Computed values

Compound  Space group  Case  Theory  Remark  Result  measured
Cu1 O4 Sn3  Amm2  cell parameters taken from CdSn3O4  HLE17  -  mean density of states in a window of roughly ±0.2 eV centred on E_F 0.303 states/eV per atom  -
Ge1 Si1  P2_1  -1% [100] uniaxial strain  GGA-PBEsol  without LO-TO splitting  ω_max(Γ) 476 cm-1  Si0.5Ge0.5 (diamond-type random alloy, Fd-3m): highest zone-centre phonon = 490 cm⁻¹ (film, 300 K, Raman scattering)
K2 Li1 Na1 O4 Zn2  Cm  -  r²SCAN  -  formation energy -1.6 eV per atom  -
C1 Nb1 Ti1  Cm  -  r2SCAN+SOC  doubtful: the cell and its end members may not have kept one structure  energy of mixing ΔE_mix (reference states: Nb2C and Ti2C, both in space group P-3m1) -1.655 meV/atom  -
Ge1 Si5 Sn2  P3m1  -  PET-OMat-S (machine-learned potential)  -  minimum optical phonon frequency ω_min at the Γ point (imaginary modes negative) 46.01 cm-1; mean κ_lat (T = 300 K) 31.20 W/m·K; lattice thermal conductivity perpendicular to the c axis at 300 K 36.31 W/m·K; c-axis phonon thermal conductivity κ_ph at T = 300 K 20.97 W/m·K; average κ_L at 300 K (isotopically pure) 34.51 W/m·K  -
K1 Na2 P1  Pmmn  (001) plane strained biaxially by -0.75%  WC  -  minimum optical phonon frequency ω_min at the Γ point (imaginary modes negative) 61.54 cm-1  -
H6 Ir1 Mg1 Na1  F-43m  -  SCAN  -  formation energy -0.5 eV per atom  -
Cu1 La1 Pd1 Zn1  R3m  -  PET-OMat-S (machine-learned potential)  -  C44 20.83 GPa; isotropic Poisson ratio (VRH) 0.331; polycrystalline longitudinal sound velocity 3.737 km s⁻¹; shear sound speed (polycrystalline) 1.877 km s⁻¹; θ_D from elastic constants 229.5 K  -
Al4 In1 Sb5  Cm  cell parameters taken from GaAl4Sb5  GGA-PBEsol  doubtful  total (electronic + ionic) dielectric constant 14  -
MgZnSeS  Pna21  -  GGA-PBEsol  -  formation energy -1.0 eV per atom  -
Cs1 Li2 Mg2 O4 Rb1  Cm  -  TASK  -  electron effective mass 0.54 m₀  -
B1 MgSe  -  under uniaxial strain of +3.6% in the [001] direction, other dimensions fixed  LDA (VWN)  -  theoretical band-gap energy 1.4 eV  unstrained MgSe (zinc blende, F-43m): band gap = 4.05 eV (300 K)
In1 N2 Zn1 Zr4  P-6m2  -  HSE  -  formation energy -1.1 eV per atom  -
Ag1 Cu1 In1  I4mm  (100) plane strained biaxially by -4.5%  TM  -  average volume per atom 16 Å^3/atom  -
Ag2 C3 Cu1 N3 S3  Cm  (001) plane strained biaxially by +1.2%  HSE12s  -  theoretical direct band gap 3.678 eV; E_strained − E_unstrained 0.285 meV/atom; average in-plane normal stress (+ tensile, − compressive) 0.501 GPa  -
F4 K1 Y1  P4/mmm  -  DFT-LDA  without LO-TO splitting  ω_max(Γ) 428 cm-1  -